Calculated properties

the (010) zinc germanium dinitride surface (P2$_1$/c, monoclinic) (slab thickness = 15.9 Å) was studied in HSE06@PBE, where its electron affinity equals 3.9 eV.

The (010) surface of ZnWO4 (P2/c) (11.4 Å film) was studied in WC, where its electron affinity equals 4.2 eV.

Within DFT-PBE, the (110) silver indium ditelluride chalcopyrite surface (slab thickness = 6.7 Å) is found to have an electron affinity of 4.4 eV.

Experiment gives CsI (Pm-3m) an electron affinity of 0.1 eV. The (110) surface of CsI (Fm-3m) (8.1 Å film) was studied in DFT (LDA), where its electron affinity equals 2.0 eV.

A 2D slab of 6H-cadmium diiodide (P3m1, trigonal) (2-layer slab) was studied in PBE+D3(BJ), where its electron affinity equals 3.9 eV.

Within HSE06@PBE, the (100) Ga$_3$Al$_2$As$_5$ surface (Imm2, orthorhombic) (slab thickness = 8.1 Å) is found to have an electron affinity of 3.8 eV.

Experiment gives InN (P63mc) an electron affinity of 5.8 eV (approximate). Within PW91, the (11-20) indium mononitride surface (slab thickness = 3.5 Å) is found to have an electron affinity of 4.3 eV.

the (010) InGaAlP$_3$ surface (Imm2, orthorhombic) (slab thickness = 8.0 Å) was studied in HSE06@PBE, where its electron affinity equals 3.8 eV.

Experiment gives Y2O3 (Ia-3) an electron affinity of 1.84 eV. Within DFT-PBEsol, the (0001) yttrium(III) oxide surface (R-3c, rhombohedral) (slab thickness = 15.2 Å) is found to have an electron affinity of 1.1 eV.

A sheet of InS (P63/mmc) (4 layers) was studied in PBE+D3(BJ), where its electron affinity equals 4.9 eV.

The (11-20) surface of AgInSe2 (P3m1) (6.4 Å film) was studied in DFT-PBEsol, where its electron affinity equals 4.6 eV.

Within DFT-r2SCAN, the (11-20) surface of Cd2Zn3S4Se (R3m) (7.9 Å film) is found to have an electron affinity of 3.8 eV.

When AlAs (F-43m) is measured, the electron affinity is 3.5 eV (approximate value). the (10-10) wurtzite aluminium arsenide surface (P6$_3$mc, hexagonal) (slab thickness = 17.4 Å) was studied in revPBE, where its electron affinity equals 3.5 eV.

Within DFT-PBE, the (11-20) Li$_2$IrReO$_6$ surface (R-3, rhombohedral) (slab thickness = 5.1 Å) is found to have an electron affinity of 4.6 eV.

Within DFT-PBEsol, the (010) Ga$_2$Al$_2$P$_3$As surface (Cm, monoclinic) (slab thickness = 5.9 Å) is found to have an electron affinity of 5.0 eV.

A 2D slab of Mo$_3$S$_4$SeTe (Cm, monoclinic) (2-layer slab) was studied in r2SCAN+rVV10 (remark: doubtful), where its electron affinity equals 3.9 eV.

Within r2SCAN+D3(BJ), the (110) surface of zinc-blende AlP (F-43m) (11.6 Å film) is found to have an electron affinity of 4.5 eV.

Within HSEsol, a substitutional Hg impurity at the In site (Hg$_{\mathrm{In}}$) in a sheet of indium(II) telluride (1/18 substitution) (remark: doubtful) is found to have an electron affinity of 5.3 eV.

Experiment gives KCl (Fm-3m) an electron affinity of 0.6 eV (published photoelectric threshold minus luminescence-excitation gap). the (001) muriate of potash surface (slab thickness = 6.2 Å) was studied in DFT (LDA), where its electron affinity equals 1.4 eV.

Within DFT (LDA), the (11-20) surface of akimotoite (MgSiO3) (R-3) (4.7 Å film) is found to have an electron affinity of 3.1 eV.

Measurements on GaSe (phase not stated) find an electron affinity of 3.35 eV. A sheet of GaSe (P-6m2) (3 layers) was studied in DFT (LDA), where its electron affinity equals 4.5 eV.

the (100) In$_5$As$_3$Sb$_2$ surface (I-4m2, tetragonal) (slab thickness = 8.9 Å) was studied in DFT (LDA), where its electron affinity equals 4.2 eV.

Within PBE+D3(BJ), a 2D slab of HfSnSe$_4$ (C2/m, monoclinic) (1 monolayer) is found to have an electron affinity of 5.2 eV.

Within DFT-PBE, the (11-20) surface of CuPt-ordered Ga2PAs (R3m) (5.9 Å film) is found to have an electron affinity of 4.8 eV.